Computed values

ScPbPBr2 [P-6m2, #187], 1.5 GPa / LDA / volume 31.5 A^3/atom
Fe2CoNi [P4/mmm, #123] / MEAM (force field) / single-crystal elastic constant C44 127.7 GPa
InGa3As2Sb2 [Cmm2, #35], +2% (001) biaxial strain / B3LYP / calculated electronic band gap 0.71 eV
Sc2InAlN4 [I-4m2], +1.6% biaxial strain in the (100) plane, other dimensions held / PBEsol (remark: without LO-TO splitting) / highest optical phonon frequency at Γ 565 cm-1
Mg2Zn [P-62m] / PBE / calculated electronic band gap 0.00 eV
Mo4FeCoB4 [P4/m, #83], +1% (110) biaxial strain / MACE-MPA-0 (machine-learned potential) / strain energy per atom 3.562 meV/atom / mean in-plane stress σ∥ (positive = tensile) 5.432 GPa
anhydrite (CaSO4) [Cmcm, #63], -1.6% uniaxial strain parallel to [100] / r2SCAN / volume 12.5 A^3/atom; vs observed: unstrained CaSO4 (Cmcm): volume = 12.72 Å³/atom (diffraction)
LiFeTiO4 [Imma] / PBE+U / maximum site-projected spin moment 4.270 μ_B